Simulation summary

Within r2SCAN+D3(BJ), CH7P7O4 (Pc) (pressurized to 1.5 GPa) is found to have a theoretical minimum direct band gap of 1.656 eV. BiZnMgSbN4 (Pc) (+2% biaxial strain parallel to (001), zero out-of-plane strain) was studied in HSE06, where its theoretical minimum direct band gap equals 2.301 eV and its median energy of optical transitions equals 5.327 eV. gamma-GaSe (R3m) was studied in LDA, where its theoretical minimum direct band gap equals 0.777 eV. When it is measured, the band gap is 2.1 eV (Photoluminescence). Within N12, PbAl2BaO6 (R-3) is found to have a theoretical minimum direct band gap of 2.991 eV. Within HSEsol, ScInAl2N4 (P4/mmm) is found to have a theoretical minimum direct band gap of 3.268 eV. Within DD-RSH-CAM, C6H2F4O2 (P21/c) (biaxially strained by +2% in the (010) plane) is found to have a theoretical minimum direct band gap of 6.647 eV. Within HSEsol, C7H7IN2S (P-1) (pressurized to 2 GPa) is found to have a theoretical minimum direct band gap of 3.974 eV and a hole effective mass (harmonic mean over directions) of 1.789 mₑ. InCs2Sb (P21/m) (uniaxial ε_[010] = +1%, ε_⊥ = 0) was studied in HSE06, where its theoretical minimum direct band gap equals 0.796 eV, its hole effective mass (harmonic mean over directions) equals 1.312 mₑ, its E_strained − E_unstrained equals 0.464 meV per atom and its uniaxial stress (tension positive) equals 0.293 GPa. C6H5I2N (P212121) (+1% biaxial strain in the (010) plane) was studied in HSE06+D3(BJ), where its theoretical minimum direct band gap equals 3.813 eV and its hole effective mass (harmonic mean over directions) equals 3.627 mₑ. Within HSE06, In4BAs3Sb2 (Cm) is found to have a theoretical minimum direct band gap of 0.231 eV. Within rVV10, C6H3F3 (C2/c) is found to have a theoretical minimum direct band gap of 4.376 eV. Within HSE06, TiSn2O4 (P42/mbc) (under uniaxial strain of -1.5% in the [110] direction) is found to have a theoretical minimum direct band gap of 1.992 eV. As measured, unstrained TiSn2O4 (P42/mbc) has a band gap of 1.5 eV (powder, surface photovoltage spectroscopy). YBaSe2Cl (P4/mmm) was studied in r2SCAN, where its theoretical minimum direct band gap equals 2.245 eV. Within HSE06, Tl2PbCaSe2I2 (R3m) is found to have a theoretical minimum direct band gap of 1.945 eV. SnZnCu2STe3 (Cm) was studied in HSE06 (remark: doubtful), where its theoretical minimum direct band gap equals 0.632 eV. Within r2SCAN, Pb4GeSe3Te2 (R-3m) is found to have a theoretical minimum direct band gap of 0.559 eV.